{"compound": "C1 N3 Nb2 Ta2", "space_group": "Cm", "system": "+3% [100] uniaxial strain", "method": "r2SCAN", "a-axis length [angstrom]": 10.71, "lattice constant b [angstrom]": 3.090, "cell parameter along the c axis [angstrom]": 5.403, "density [g/cm3]": 11.35, "mean nearest-neighbour distance [angstrom]": 2.167, "shortest center-to-vertex distance in the N coordination polyhedron [angstrom]": 2.200}
{"compound": "Ge2 Ni1 Pt3 Si2", "space_group": "Pm", "method": "PBEsol", "a-axis length [angstrom]": 5.577, "lattice constant b [angstrom]": 3.564, "cell parameter along the c axis [angstrom]": 5.951, "density [g/cm3]": 11.87, "mean nearest-neighbour distance [angstrom]": 2.411, "∠(a, c) of the conventional cell [°]": 90.38}
{"compound": "F2 Na5 P1", "space_group": "P4/mmm", "system": "under 12 GPa", "method": "r2SCAN+D3(BJ)", "a-axis length [angstrom]": 4.210, "cell parameter along the c axis [angstrom]": 6.597, "density [g/cm3]": 2.612, "mean nearest-neighbour distance [angstrom]": 2.202, "shortest center-to-vertex distance in the Na coordination polyhedron [angstrom]": 2.113, "distance from sodium to the furthest atom in its first coordination sphere [angstrom]": 2.131}
{"compound": "ZrCo4Ga4Al4", "space_group": "I4/mmm", "method": "PBE", "a-axis length [angstrom]": 8.394, "cell parameter along the c axis [angstrom]": 5.135}
{"compound": "CdSb-type zinc monoantimonide", "system": "under 6 GPa", "measured": "ZnSb (Pbca): a = 6.218, b = 7.741, c = 8.115 Å (diffraction, on the paper's own axes); ZnSb (orthorhombic, Pbca) at ambient pressure: density = 6.33 g/cm³ (298 K)", "method": "PBEsol", "a-axis length [angstrom]": 5.964, "lattice constant b [angstrom]": 7.492, "cell parameter along the c axis [angstrom]": 7.812, "density [g/cm3]": 7.123, "mean nearest-neighbour distance [angstrom]": 2.562, "shortest center-to-vertex distance in the Sb coordination polyhedron [angstrom]": 2.562}
{"compound": "As12 Ho1 Mn4", "space_group": "Im-3", "method": "PBE", "a-axis length [angstrom]": 8.465}
{"compound": "B4 Gd2 Ni5", "space_group": "C2/m", "method": "PBE+U", "a-axis length [angstrom]": 9.781, "lattice constant b [angstrom]": 5.038, "cell parameter along the c axis [angstrom]": 6.732, "∠(a, c) of the conventional cell [°]": 126.4}
{"compound": "Ge1 Hf2 O8 Sn1", "space_group": "Immm", "method": "PBEsol", "a-axis length [angstrom]": 6.248, "lattice constant b [angstrom]": 6.668, "cell parameter along the c axis [angstrom]": 6.714, "density [g/cm3]": 8.028, "mean nearest-neighbour distance [angstrom]": 1.974, "shortest center-to-vertex distance in the Sn coordination polyhedron [angstrom]": 2.016}